According to HSEsol, YLiBr4 [P2/m, monoclinic] (-1% uniaxial strain parallel to [010]) has a calculated lowest direct band-gap energy E_dir of 4.202 eV.

At the DFT-LDA level, C4H5F3O3 [P-1, triclinic] (under 1.5 GPa) shows a calculated lowest direct band-gap energy E_dir of 4.852 eV.

According to sX-LDA, KCsTeSe [P3m1, trigonal] has a calculated lowest direct band-gap energy E_dir of 1.427 eV and a mh* (harmonic average over directions) of 1.575 m₀.

At the HSE level, wurtzite ZnS [P63mc] shows a calculated lowest direct band-gap energy E_dir of 3.359 eV and a mh* (harmonic average over directions) of 0.440 m₀. When ZnS (P63mc) is measured, the band gap is 3.91 eV (2H, 2 K, gap at Gamma) and the hole mass is 0.49 m_e (in the basal plane, top).

At the DD-RSH-CAM level, Ruddlesden-Popper SnBa2O4 [I4/mmm, tetragonal] shows a calculated lowest direct band-gap energy E_dir of 5.977 eV.

At the HSE06@PBE level, HfSi2O6 [C222] (at 20 GPa) shows a calculated lowest direct band-gap energy E_dir of 4.355 eV.

According to HSE, HgLi2SiSeTe3 [P1, triclinic] has a calculated lowest direct band-gap energy E_dir of 1.679 eV.

At the AM05 level, Ba2RbCsP2 [P-4m2, tetragonal] shows a calculated lowest direct band-gap energy E_dir of 1.022 eV.